GaAlAs2 (P3m1), P3m1 order with 33% unlike pairs by r²SCAN+D3(BJ) -> ΔEf -0.5 eV atom⁻¹
Zn3As2O8 (C2/c) by MACE-MPA-0 (machine-learned potential) -> ΔEf -1.5 eV atom⁻¹
PbBi6Se10 (R-3m) by DFT (LDA) -> ΔEf -0.4 eV atom⁻¹
Ni4CuAl5 (P4/m) by DFT (LDA) -> ΔEf -0.6 eV atom⁻¹
Al5N4As (I-4) by DFT (PBE) -> ΔEf -1.0 eV atom⁻¹
Ta5W2C7 (R-3m) by DFT (PBE) -> ΔEf -0.4 eV atom⁻¹
GdPt2Si2 (I4/mmm) by r²SCAN+D3(BJ)-ATM (remark: doubtful: it includes the strain energy of another functional's geometry) -> ΔEf -1.1 eV atom⁻¹
Cd2BiTaO6 (R-3) by MACE-MPA-0 (machine-learned potential) -> ΔEf -1.9 eV atom⁻¹
ordered Ta0.8Nb0.2N (P-6m2) by PET-OMat-S (machine-learned potential) -> ΔEf -1.2 eV atom⁻¹
TaSi4C5 (R3m) by TPSS (remark: doubtful: it includes the strain energy of another functional's geometry) -> ΔEf -0.2 eV atom⁻¹
Zr4GeAlC2 (P-6m2) by DFT (LDA) (remark: doubtful: it includes the strain energy of another functional's geometry) -> ΔEf -0.8 eV atom⁻¹
RbBiRu2O6 (P4/mmm) by MACE-MPA-0 (machine-learned potential) -> ΔEf -1.2 eV atom⁻¹
MoCo3 (P-6m2) by DFT (PBEsol) -> ΔEf 0.2 eV atom⁻¹ [experimental value: MoCo3 (P63/mmc): formation enthalpy -21.2 kJ/mol (298 K, solid-electrolyte emf data)]
Sc2InGaSe6 (P-3m1) by DFT (PBEsol) (remark: doubtful: it includes the strain energy of another functional's geometry) -> ΔEf -0.9 eV atom⁻¹
In4Te2SeS, sheet by DFT (PBE) -> ΔEf -0.4 eV atom⁻¹
TiCrAlC (P-6m2), ordering with P3m1 symmetry, 0% of pairs unlike by DFT (r2SCAN) (remark: doubtful: it includes the strain energy of another functional's geometry) -> ΔEf -0.4 eV atom⁻¹
K2AgBiSb2 (P-4m2) by PET-MAD-S 1.6 (machine-learned potential) (remark: doubtful: it relaxed to a cell whose proportions differ from the given one's by over 8%) -> ΔEf -0.3 eV atom⁻¹
Pb4CdSe3Te2 (Cm) by DFT (r2SCAN) (remark: doubtful: it includes the strain energy of another functional's geometry) -> ΔEf -0.6 eV atom⁻¹
tetragonal hafnium(IV) oxide by revPBE -> ΔEf -3.3 eV atom⁻¹ [experimental value: HfO2 (phase not stated): formation enthalpy -273.6 kcal/mol (298.15 K, combustion calorimetry)]
In8P7As (R3) by DFT (PBEsol) -> ΔEf -0.1 eV atom⁻¹
PtRhCu2 (R3m) by optB88-vdW -> ΔEf 0.0 eV atom⁻¹
InCuS2 (P3m1) by DFT (PBEsol) -> ΔEf -0.4 eV atom⁻¹ [experimental value: InCuS2 (I-42d): formation enthalpy -221.7 kJ/mol]
ordered Cd0.5Hg0.5Te (P3m1) by optB88-vdW (remark: doubtful: it includes the strain energy of another functional's geometry) -> ΔEf -0.3 eV atom⁻¹
ordered NbW0.5Mo0.5 (Pmm2) by MACE-MPA-0 (machine-learned potential) -> ΔEf -0.1 eV atom⁻¹